Simulation summary

crystal; symmetry; case; functional; remark; result; lab value
rock-salt YSb; Fm-3m; on the lattice of USb; PBEsol; -; N(E) within ~0.2 eV of EF 0.149 states/eV per atom; -
orthorhombic barium vanadium sulfide; -; -; SevenNet-0 (machine-learned potential); -; volume per atom 22.5 Å3/atom; volume 21.73 Å³/atom (diffraction)
La3In2Ga; P-3m1; -; r2SCAN+rVV10; -; formation energy per atom -0.63 eV atom⁻¹; -
LiH3N3C3S3Cl; R3m; -; PBEsol; -; volume per atom 16.1 Å3/atom; -
InBi3S6; R3m; -; HSE06+D3(BJ); -; theoretical bandgap energy 1.46 eV; -
Ca2SnO4 (calcium orthostannate); Pnma; -; r2SCAN; -; electron band mass 0.44 m0; -
ordered W0.75Mo0.25O3; Pmmm; -; PBEsol; -; volume per atom 13.8 Å3/atom; -
Y3Sb2Te; P-3m1; -; MACE-MPA-0 (machine-learned potential); without LO-TO splitting; top zone-centre optical mode 159 cm⁻¹; -
PbNiTi; F-43m; same cell size and shape as TiPtPb; PET-OMat-S+D3(BJ) (machine-learned potential); -; "vL (polycrystal) 3.651 km s⁻¹; aggregate shear-wave velocity VS 2.174 km s⁻¹; θD from elastic constants 261.9 K"; -
Sn2InAu8; C2/m; -; HSE03; -; theoretical bandgap energy 0.00 eV; -
PtGe4; P3121; -; OFR2; doubtful: the average over energy may be far from the value at the Fermi level itself, and can even change the other way; N(E) within ~0.4 eV of EF 0.259 states/eV per atom; -
BaTiSe3; I4/mcm; on the lattice of BaZrSe3; HSE06; -; theoretical Eg (direct) 0.668 eV; unstrained BaTiSe3 (P31c): band gap 0.2 eV (lowest absorption edge in polarised infrared transmission)
Zr2Ti2CN3; R-3m; -; vdW-DF-cx; -; volume per atom 10.9 Å3/atom; -
ordered Y3Ag2Al0.5Ga0.5; C2/m; (010)-plane biaxial strain: +1.6%; PET-MAD-S 1.6 (machine-learned potential); -; volume per atom 24.2 Å3/atom; -
VTeS; P2/m; magnetic moments reversed on every other (010) plane; rVV10; -; net spin moment 0.22 Bohr magnetons per atom; -
HfZr2Ga4; Immm; -; PBEsol; -; N(E) within ~0.2 eV of EF 0.434 states/eV per atom; -